Calculated properties

Compound & Symmetry & Case & Theory & Remark & VBM depth below vacuum [eV] & observed \\
\hline
monoclinic gallium(I) chloride & No. 12 & atomically thin sheet, 2L & rVV10 & - & 5.00 & - \\
orthorhombic dicopper tin trisulfide & No. 36 & (100) surface, 5.7 Å slab & MS1 & - & 5.40 & Cu2SnS3 (Cc): ionisation energy = 5.18 eV (powder, photoemission yield spectroscopy) \\
rhombohedral BeS₂Se₂Zn₃ & No. 160 & (112̄0) surface, 5.7 Å slab & r2SCAN+D3(BJ)-ATM & - & 6.20 & - \\
orthorhombic Mg₂O₃Zn & No. 40 & (010) surface, 4.0 Å slab & r2SCAN+D3(BJ)-ATM & - & 5.81 & - \\
orthorhombic ClCr₂ISe₂ & No. 25 & atomically thin sheet, layer number N = 1 & r2SCAN+rVV10 & doubtful & 6.42 & - \\
rhombohedral Al₂As₅B₂In & No. 160 & (112̄0) surface, 3.8 Å slab & BEEF-vdW & - & 5.63 & - \\
monoclinic Bi₂KO₄Rb & No. 5 & (100) surface, 6.5 Å slab & HISS+SOC & - & 5.68 & - \\
tetragonal BaCaPb & No. 129 & (001) surface, 8.4 Å slab & r2SCAN+rVV10 & - & 2.23 & - \\
orthorhombic cadmium(II) telluride & No. 61 & (010) surface, 9.2 Å slab & r2SCAN+rVV10 & - & 5.61 & CdTe (F-43m): ionisation energy = 5.78 eV \\
In2GeS & I-42d & (110) surface, 8.5 Å film & DFT-HSE06 & - & 5.09 & - \\
trigonal HKNaP & No. 156 & (112̄0) surface, 14.9 Å slab & DFT-HSE06 & - & 3.21 & - \\
triclinic Br₃INa & No. 2 & (100) surface, 11.1 Å slab & TM & - & 6.33 & - \\
monoclinic AlGePSr₂ & No. 11 & (010) surface, 12.7 Å slab & HISS & - & 3.69 & - \\
CaTi2WO8 & C2/m & (100) surface, 10.5 Å film & DFT-HSE06 & - & 7.79 & - \\
tetragonal MoO₆Rh₂ & No. 136 & (001) surface, 18.0 Å slab & HISS & - & 4.41 & - \\
trigonal BaMnP₂Se₈ & No. 147 & (112̄0) surface, 9.1 Å slab & DFT-r2SCAN & - & 5.49 & - \\
Li2AgAsS4 & I-42m & (100) surface, 13.9 Å film & r2SCAN+rVV10 & - & 6.00 & - \\
In2TeSe & Cm & sheet, 1 layer & HSE06+D3 & doubtful & 5.68 & - \\
monoclinic BiO₃Sc & No. 14 & (001) surface, 3.8 Å slab & DFT-PBEsol & - & 6.03 & - \\
orthorhombic Pd₃Rb₂S₄ & No. 70 & (010) surface, 5.4 Å slab & DFT-PBEsol & - & 3.61 & - \\
HoTlSe2 & R-3m & (11-20) surface, 4.1 Å film & DFT-PBEsol & - & 5.26 & - \\
BiFSe₂Sr & - & atomically thin sheet & DFT (LDA) & - & 5.52 & - \\
monoclinic S₂SnSr & No. 11 & (100) surface, 8.4 Å slab & DFT-r2SCAN & - & 4.59 & - \\
trigonal BaMnO₆Pt & No. 149 & (112̄0) surface, 7.7 Å slab & HISS & doubtful: the run may have ended in a false, metastable or unconverged electronic or spin state & 6.35 & - \\
orthorhombic AlIn₂NP₂ & No. 44 & (010) surface, 3.9 Å slab & DFT-r2SCAN & - & 4.64 & - \\
Sn5S8Se2 & C2/m & sheet, 2 layers & HSE06+D3(BJ) & - & 6.76 & - \\
rhombohedral AgBrO₂Sr₂ & No. 166 & (112̄0) surface, 4.0 Å slab & DFT-PBEsol & - & 3.98 & - \\
TlF3 & Pnma & (010) surface, 3.5 Å film & vdW-DF-cx & - & 9.44 & - \\
orthorhombic AlAs₅BGa₃ & No. 44 & (100) surface, 7.7 Å slab & PBEsol+D3(BJ) & - & 4.75 & - \\
trigonal manganese disulphide & No. 164 & atomically thin sheet, layer number N = 1 & DFT-HSE06 & - & 5.98 & - \\
CaMgSb₂ & - & slab model of the (100) surface, ~9 Å thick ({100} of the parent tetragonal lattice), outermost Mg replaced by Zn & DFT-r2SCAN & - & 4.29 & - \\
orthorhombic Hg₂MgTe₃ & No. 44 & (010) surface, 13.8 Å slab & DFT-PBEsol & - & 5.27 & - \\